Calculated properties

Calculations on Ga<sub>5</sub>AlP<sub>6</sub> in P3m1, #156 (under uniaxial strain of +0.5% in the [1-100] direction) with DFT-LDA yield a hole effective mass m<sub>h</sub>* harmonically averaged over directions of 0.246 m₀.
Calculations on WReS2Te2 in P3m1 with optB88-vdW yield a volume per atom of 22.0 Å³/atom.
Calculations on InBPSb in Pmm2, #25 with DFT (PBEsol) yield a ρ<sub>calc</sub> of 5.475 g/cm3, a mean nearest-neighbour (NN) spacing of 2.199 Å, a unit cell dimension a of 3.240 Å, a unit-cell parameter b of 3.970 Å, a lattice constant c of 6.565 Å and a mean bond length between the B site and its 4 nearest neighbours of 2.147 Å.
With mBJ, we obtain for ZrGeSiO<sub>6</sub> in P2, #3 (remark: doubtful) an electron effective mass m* of 3.63 m₀.
With DFT (PBE), we obtain for TiVMn in Imma, #74 a ρ<sub>calc</sub> of 6.179 g/cm3, a mean nearest-neighbour (NN) spacing of 2.556 Å, a unit cell dimension a of 4.847 Å, a unit-cell parameter b of 5.002 Å, a lattice constant c of 6.816 Å and a mean bond length between the Ti site and its 16 nearest neighbours of 2.899 Å.
Calculations on potassium fluoride (KF) in Fm-3m, #225 (at 8 GPa) with MS2 yield a volume per atom of 16.1 Å³/atom. When KF (Fm-3m) at ambient pressure is measured, the volume is 19.11 Å³/atom (diffraction).
With DFT (PBE), we obtain for ZrTiN<sub>2</sub> in P-6m2, #187 (relaxed from P3m1) a volume per atom of 10.8 Å³/atom.
Calculations on MgZnGe<sub>2</sub>O<sub>6</sub> in Cm, #8 with MACE-MPA-0 (machine-learned potential) yield a min. optical phonon freq. at Γ (imag. as negative) of 91.95 cm⁻¹.
Calculations on CdHg<sub>4</sub>SeTe<sub>4</sub> in R-3m, #166 with DFT (r2SCAN) yield an E<sub>form</sub> of -0.12 eV atom⁻¹.
Calculations on WTiSi2 in Pmc21 with DFT (r2SCAN) yield a unit cell dimension a of 3.906 Å, a unit-cell parameter b of 4.830 Å, a lattice constant c of 6.061 Å, a ρ<sub>calc</sub> of 8.360 g/cm3, a mean nearest-neighbour (NN) spacing of 2.481 Å and a distance from tungsten to the closest atom in its first coordination shell of 2.516 Å.
With DFT (PBE), we obtain for PtFeNi<sub>2</sub> in Pmmm, #47 (remark: not the ground state) a magnetic moment of 0.00 Bohr magnetons per atom.
With PET-OMat-S (machine-learned potential), we obtain for ZrTiSi2 in P21/m (+1% biaxial strain in the (100) plane, other dimensions held) a strain energy per atom of 3.336 meV atom⁻¹ and a direction-averaged in-plane stress σ<sub>ip</sub> (positive for tension) of 3.173 GPa.
Calculations on Zr3MoSe4Te4 in P3m1 (on the lattice of W3MoSe4Te4) with rev-vdW-DF2 (remark: doubtful) yield a density of states within about 0.4 eV of the Fermi energy of 0.600 states/eV per atom.
Calculations on RhCo3 in Cmmm with MACE-MPA-0 (machine-learned potential) yield an incompressibility of 208 GPa.
With DFT (r2SCAN), we obtain for WMo<sub>3</sub>S<sub>8</sub> in P-6m2, #187 a hole effective mass m<sub>h</sub>* harmonically averaged over directions of 0.690 m₀.
With DFT (r2SCAN), we obtain for Ga<sub>2</sub>AlSbAs<sub>2</sub> in Imm2, #44 a volume per atom of 24.9 Å³/atom.
With DFT (r2SCAN), we obtain for an ultrathin sheet of InGe<sub>2</sub>SbS<sub>5</sub> (+3.6% in-plane biaxial strain) (remark: doubtful) a hole effective mass m<sub>h</sub>* harmonically averaged over directions of 0.538 m₀.
With HSE06@PBE, we obtain for GaAlAsSb in P3m1, #156 a calculated minimum vertical band gap of 0.886 eV.
Calculations on L10 NiCu in P4/mmm (-0.5% uniaxial strain along [110]) with DFT-LDA yield a mean transverse strain ε<sub>trans</sub> of 0.212 %.
With MS2, we obtain for SnGe<sub>3</sub>Te<sub>4</sub> in Cm, #8 (remark: doubtful) an electron effective mass m* of 0.25 m₀.
Calculations on an ultrathin sheet of bismuth telluride iodide (BiTeI) (-0.75% in-plane biaxial strain) with PBEsol+D3 yield a calculated minimum vertical band gap of 1.956 eV.
Calculations on In2Ga2SSe3 in P3m1 (at 2 GPa) with GW (G0W0 from PBE) yield a calculated minimum vertical band gap of 1.367 eV.
Calculations on PbSnAs<sub>2</sub> in R3m, #160 ((0001) biaxial strain, ε = +1.6%) with PBE+D3(BJ) yield a volume per atom of 34.3 Å³/atom.
With PW91, we obtain for rock salt cerium monotelluride a volume per atom of 32.1 Å³/atom. Measurements on it find a volume of 31.95 Å³/atom (diffraction).